We ran r2SCAN+rVV10 on BiSb2Te3 (P-3m1) and found that its atomic volume is 33.3 Å3/atom.

We ran r2SCAN+rVV10 on NbTeOF7 (Cm) and found that its atomic volume is 15.5 Å3/atom.

We ran r2SCAN+rVV10 on tetragonal SiS2 and found that its atomic volume is 21.7 Å3/atom. Measurements on it find a volume of 21.34 Å³/atom (diffraction).

When ThGd2CaAs4 (P2/c, #13) is calculated with r2SCAN+rVV10, the atomic volume is 26.2 Å3/atom.

When Pt2La2O7 (Fd-3m, #227) is calculated with HSE06, the atomic volume is 13.1 Å3/atom.

When Mg2GeS3 (P21/m) is calculated with HSE06+D3, the atomic volume is 17.5 Å3/atom.

When Ga2Hg3S2Cl4 (C2/m, #12) is calculated with HSEsol, the atomic volume is 26.6 Å3/atom.

When B1 CaO is calculated with PBE0, the atomic volume is 13.8 Å3/atom. In the lab, it shows a volume of 13.91 Å³/atom (diffraction).

When Hg2Ga4GeSiP8 (P-42m) is calculated with HSE06, the atomic volume is 21.0 Å3/atom.

When NpThO4 (P4/mmm, #123) is calculated with r2SCAN+U, the atomic volume is 14.0 Å3/atom.

When SrSbSe2F (Pca21) is calculated with r2SCAN+rVV10, the atomic volume is 24.9 Å3/atom.

When Cu3BS4 (I-42m) is calculated with r²SCAN, the atomic volume is 15.7 Å3/atom.

When tetragonal SnP is calculated with r²SCAN, the atomic volume is 22.4 Å3/atom.

When Na4ScAs (P4/nmm) is calculated with r²SCAN, the atomic volume is 32.6 Å3/atom.

When Ni2CuO4 (Fd-3m, #227) is calculated with r²SCAN, the atomic volume is 9.5 Å3/atom.

When PbLa2MnS5 (I4/mcm) is calculated with r²SCAN, the atomic volume is 23.9 Å3/atom.